First-principles data

vdW-DF run on pseudocubic Si₃P₄ (P4̄3m) finished: calculated smallest direct gap = 0.748 eV
PBE0 run on BeZn3S4 (R3m), +1.6% uniaxial strain along [1-100] finished: calculated smallest direct gap = 4.440 eV
HSE06 run on Mg₂Zn₂STe₃ (Pmm2) finished: calculated smallest direct gap = 2.097 eV
HSE03+SOC run on NaBiHf2O6 (R3) finished: calculated smallest direct gap = 4.128 eV
DSH run on AgAl3Sb2Te2 (P-4m2) finished: calculated smallest direct gap = 1.718 eV
HSE06 run on K₂TeBr₄I₂ (I4/m) finished: calculated smallest direct gap = 2.829 eV
ωB97X run on Te2As2S (R-3m), at 2 GPa finished: calculated smallest direct gap = 4.985 eV
GW (G₀W₀@r2SCAN) run on CdInPSe (R3m), on the lattice of CdInPS finished: calculated smallest direct gap = 1.592 eV
PBEsol run on K₃Nb₂BiO₉ (P3̄m1) finished: calculated smallest direct gap = 1.574 eV
HSE06 run on Zn5Hg3S8 (P3m1) finished: calculated smallest direct gap = 1.352 eV
HSE06 run on LiNCO (Cmcm) finished: calculated smallest direct gap = 6.356 eV
HSE06 run on MgCu2SnSe4 (I-4), +1.5% shear strain between [110] and [001] finished: calculated smallest direct gap = 0.952 eV
evGW0@r2SCAN run on kesterite-type CZTSe, at 3 GPa finished: calculated smallest direct gap = 0.361 eV [lab value: Cu2ZnSnSe4 (I-4) at ambient pressure: band gap 1.0 eV (direct)]
HISS+SOC run on MgHg₂ZnTe₄ (P4̄m2), on the lattice of CdHg2ZnTe4 finished: calculated smallest direct gap = 1.170 eV
HSE06 run on Sr₂CAs₂ClBr (Cm), -1% uniaxial strain along [010] finished: calculated smallest direct gap = 1.971 eV, strain energy Es = 0.161 meV atom⁻¹, uniaxial stress σ (positive in tension) = -0.171 GPa
HSE06 run on MgZnS₂ (R3̄m) finished: calculated smallest direct gap = 3.348 eV
HSE06 run on CuAu-ordered copper aluminum disulfide, at 3 GPa finished: calculated smallest direct gap = 2.962 eV [lab value: CuAlS2 (I-42d) at ambient pressure: band gap 3.46 eV]
PBEsol run on cristobalite-type boron arsenate, +2.4% biaxial strain in the (110) plane finished: calculated smallest direct gap = 4.699 eV
HSE06 run on RbLa₂TlSe₄ (P6̄m2) finished: calculated smallest direct gap = 3.237 eV
evGW0@r2SCAN run on Zn₂SnGeO₆ (R3) finished: calculated smallest direct gap = 4.420 eV
HSE06 run on YTlSe₂ (P6₃/mmc), +2% biaxial strain in the (0001) plane, other dimensions held finished: calculated smallest direct gap = 2.717 eV
r²SCAN run on Sr₂AsCl (R3̄m), +2% biaxial strain in the (0001) plane finished: calculated smallest direct gap = 1.779 eV
LDA run on MgGa₂SeS₂Te (P1) finished: calculated smallest direct gap = 1.753 eV
HSE06 run on rock-salt aluminum nitride, -1% biaxial strain in the (111) plane finished: calculated smallest direct gap = 7.545 eV [lab value: AlN (F-43m): smallest direct gap 5.93 eV (film, spectroscopic ellipsometry)]
PBEsol run on CaPbSe₂ (P4/mmm), on the lattice of SrPbSe2 finished: calculated smallest direct gap = 0.725 eV
r²SCAN run on Cd2SnS2Se (P3m1) (remark: doubtful: the gap is so narrow that the bands may be crossed or inverted) finished: calculated smallest direct gap = 1.127 eV
LDA run on BeGePAs (I212121) finished: calculated smallest direct gap = 1.032 eV
mTASK run on GaPOS₃ (P1), -1.2% uniaxial strain along [001] finished: calculated smallest direct gap = 4.446 eV
MS2 run on PbCdSnS₃ (P3m1), -1.5% biaxial strain in the (0001) plane finished: calculated smallest direct gap = 0.638 eV
HSE06 run on Hf₂N₂S (P3̄m1), at 4 GPa finished: calculated smallest direct gap = 3.050 eV
r²SCAN run on Ag2Li2SrP2 (R-3m), on the lattice of Na2Li2SrP2 finished: calculated smallest direct gap = 0.410 eV
HSE06 run on wurtzite GaP (P63mc) finished: calculated smallest direct gap = 2.182 eV [lab value: GaP (wurtzite, P63mc): band gap 2.13 eV (nanostructure, 4 K)]